## MgPb₃Se₂Te₂ (No. 35)
DFT (PBEsol) results
calculated E_gap: 0.50 eV

## V2Sn (Cmcm)
r²SCAN+D3(BJ)-ATM results
mean atomic volume: 15.5 Å³/atom

## CaAgTeF (No. 129), uniaxially strained by +1% along [001], zero transverse strain
DFT (r2SCAN) results
elastic strain energy: 0.323 meV per atom
σ (uniaxial, tension positive): 0.761 GPa

## Nb₂Pd₂GeSi (No. 26)
DFT (r2SCAN) results
θD^el: 395.5 K

## LuScB₂O₆ (No. 148)
hybrid DFT (HSE06) results
formation energy per atom: -3.20 eV atom⁻¹

## Cu3GaTe4 (I-42m)
PET-OMat-S (machine-learned potential) results
formation energy per atom: -0.18 eV atom⁻¹

## VAg6In (P4/mmm)
hybrid DFT (HSE06) results
remark: not the ground state
formation energy per atom: 0.03 eV atom⁻¹

## wurtzite CdS (P63mc), +1% biaxial strain in the (10-10) plane
DFT (PBEsol) results
c-axis length: 6.788 Å
ρ: 4.793 g/cc
average nearest-neighbor distance: 2.529 Å
minimum first-shell coordination distance d_min of Cd: 2.529 Å
distance from Cd to its farthest first-shell neighbor: 2.540 Å
out-of-plane strain ε⊥ for the (10-10) orientation: -1.131 %
experiment: unstrained CdS (P63mc): c = 6.713 Å, density 4.84 g/cm³ (300 K)

## NaBrF6 (R-3m)
EV93 results
hole effective mass (harmonic mean over directions): 4.150 m_e

## In2O3 (C2/m), -3% biaxial strain in the (001) plane
GW (G₀W₀@r²SCAN) results
calculated E_gap: 1.94 eV
experiment: unstrained In2O3 (cubic bixbyite, Ia-3): band gap 2.9 eV

## SbF₄ (No. 1)
r²SCAN+D3(BJ) results
mean atomic volume: 14.5 Å³/atom
experiment: SbF4 (P21/c): volume 15.59 Å³/atom (diffraction)

## Ta₄Zr (No. 87)
SG4 results
mean atomic volume: 18.6 Å³/atom

## B₄BiAsSb₂ (No. 38), +1.6% equibiaxial strain in (001), other strain components zero
GW (G₀W₀@HSE06) results
optical absorption threshold at 10 per micron: 2.983 eV
reflectance R at λ = 589 nm: 32.03 %
589 nm refractive index: 3.606
extinction coefficient at 589 nm: 0.073
193 nm refractive index: 2.171
extinction coefficient at 193 nm: 3.162

## C4H4I2HgN2 (C2/c)
HSE06+D3(BJ) results
frequency of the lowest Γ-point optical mode (negative values denote imaginary frequencies): 22.61 cm-1

## C₅H₅I₃GaN (No. 14)
PET-MAD-S 1.6+D3(BJ) (machine-learned potential) results
B0: 8 GPa

## Te₂PtS₆ (No. 12), +1.5% axial strain in the [010] direction
HSE06+D3 results
distance from Pt to its farthest first-shell neighbor: 2.381 Å
mean ε_trans: -0.467 %

## Cu₂CoSn (No. 216), at the lattice parameters of Au₂CoSn
BEEF-vdW results
net spin moment: 0.39 μB per atom

## layered hexagonal MgMoN₂, +3% shear deformation between [11-20] and [0001]
hybrid DFT (HSE06) results
calculated E_gap: 1.22 eV

## C8H32N4O16P4 (I-4), at 1 GPa
HSE06+D3(BJ) results
conduction-band effective mass: 1.03 m_e

## TiRhCuSn (F-43m)
PET-MAD-S 1.6 (machine-learned potential) results
formation energy per atom: -0.48 eV atom⁻¹

## La₂CoIn₈ (No. 123)
GAM results
formation energy per atom: -0.25 eV atom⁻¹

## HfZr₃Se₆Te₂ (No. 156)
DFT-LDA results
density of states within about 0.4 eV of the Fermi energy: 0.242 states/eV per atom

## MoP₂ (No. 36), external pressure of 9 GPa
DFT (r2SCAN) results
mean atomic volume: 14.1 Å³/atom

## TiFe3PtNi (Amm2)
MACE-MPA-0 (machine-learned potential) results
G_VRH: 60.56 GPa
E_Hill: 162.7 GPa
Poisson's ratio (Voigt–Reuss–Hill average): 0.343
longitudinal wave speed cL in a polycrystal: 5.039 km s⁻¹
speed of sound (shear waves, polycrystal): 2.461 km s⁻¹
θD^el: 350.1 K

## NbCoSe₂ (No. 115), +3.6% equibiaxial strain in (001), other strain components zero
hybrid DFT (HSE06) results
net spin moment: 0.14 μB per atom

## GeSeO (No. 144)
DFT (r2SCAN) results
a: 5.838 Å
c-axis length: 6.432 Å
ρ: 4.398 g/cc
average nearest-neighbor distance: 1.963 Å

## C₂Cl₂FNS (No. 19)
r²SCAN+D3(BJ) results
mean atomic volume: 19.7 Å³/atom
experiment: volume 20.56 Å³/atom (193 K, diffraction)

## Ta₂Mn₄GeSi (No. 123), at the lattice parameters of V₂Mn₄GeSi
DFT (PBEsol) results
density of states within about 0.2 eV of the Fermi energy: 0.811 states/eV per atom
G_VRH: 153.0 GPa
E_Hill: 405.2 GPa
elastic tensor component C11: 586.7 GPa
elastic tensor component C12: 269.4 GPa
elastic tensor component C13: 277.6 GPa

## Cs2NbVS4 (P-6m2)
SevenNet-0 (machine-learned potential) results
elastic tensor component C44: 15.42 GPa
Poisson's ratio (Voigt–Reuss–Hill average): 0.322
longitudinal wave speed cL in a polycrystal: 4.155 km s⁻¹
speed of sound (shear waves, polycrystal): 2.128 km s⁻¹
θD^el: 251.3 K

## CsO₂I (No. 15)
DFT (PBEsol) results
static dielectric constant κ: 15.4

## CsKMoOF₅ (No. 44), -2% (010) biaxial strain
DFT (r2SCAN) results
highest spin magnetic moment among all atomic sites: 0.895 μ_B
elastic strain energy: 1.750 meV per atom
avg. in-plane stress (+ = tension): -0.452 GPa

## K₂FeSe₂O₆ (No. 166)
DFT-LDA results
highest spin magnetic moment among all atomic sites: 3.530 μ_B